DFT results

Li2SbNbO6 (R3, rhombohedral) by revPBE (remark: doubtful: it includes the strain energy of another functional's geometry) → energy of formation -1.96 eV per atom
antifluorite Na2S (Fm-3m) by PET-OMat-S (machine-learned potential) → energy relative to the P63/mmc structure -101.2 meV/atom
MgAg2SiTe4 (I-4) by DFT (PBEsol) → volume 30.4 Å³ per atom
WMoN2F2 (P-6m2, hexagonal) by vdW-DF-cx → volume 11.9 Å³ per atom
Zn2Hg2S3Se (Pmm2, orthorhombic), +1.6% uniaxial strain along [100] by DFT (PBE) → calculated band gap 0.24 eV
HfRu2IrO8 (Pmmm), +4.5% biaxial strain in the (100) plane by DFT (PBE) → density of states within about 0.4 eV of the Fermi level 0.675 states/eV per atom, energy relative to the unstrained cell 49.49 meV/atom, mean in-plane stress, positive in tension 14.58 GPa
SnGeTe2 (P4/mmm) by PET-OMat-S (machine-learned potential) → lowest optical phonon at the zone centre (negative if imaginary) -102.6 cm⁻¹
pyrolusite (MnO2) by DFT (PBEsol) → lattice constant a 4.376 Å, lattice constant c 2.831 Å, density 5.325 g/cm³, mean distance to the nearest neighbour 1.867 Å [lab value: a = 4.39, c = 2.87 Å (pyrolusite (β, rutile type)), density = 5.08 g/cm³ (tetragonal, 298 K)]
bcc Fe (Im-3m), -2.4% uniaxial strain along [001] by LAK → density of states within about 0.2 eV of the Fermi level 0.589 states/eV per atom, mean Fermi velocity 5.109 10⁵ m/s, spin polarisation near the Fermi level -64.51 %, largest spin moment on one atom 2.645 μB [lab value: unstrained Fe (bcc, Im-3m): ordered moment = 2.22 μB (for Fe, polarised neutron diffraction)]
hexagonal NiSe (P63/mmc), at 7.5 GPa by PET-OMat-S (machine-learned potential) → lowest optical phonon at the zone centre (negative if imaginary) 121.7 cm⁻¹
RbCdSb (P4/nmm, tetragonal) by PBE0 → calculated band gap 0.00 eV
K2OsF5Br (I4mm) by DFT (PBE) → calculated band gap 0.00 eV
ordered Mg0.5Zn0.5O (C2/m, monoclinic), at 5 GPa by r2SCAN+D3(BJ)-ATM → volume 9.2 Å³ per atom
rock-salt YN (Fm-3m) by DFT (r2SCAN) → calculated band gap 0.60 eV [lab value: band gap = 1.5 eV]
chalcopyrite AgGaS2 (I-42d, tetragonal), -2% biaxial strain in the (001) plane by PET-OMAD-S+D3(BJ) (machine-learned potential) → energy relative to the unstrained cell 3.519 meV/atom, mean in-plane stress, positive in tension -1.381 GPa
B2 CoAl (Pm-3m) by DFT (PBE) → Poisson's ratio (Hill average) 0.246, longitudinal speed of sound in a polycrystal 7.279 km/s, transverse speed of sound in a polycrystal 4.221 km/s, elastic Debye temperature 616.4 K [lab value: Debye temperature = 630 K (calorimetric, adiabatic low-temperature calorimetry)]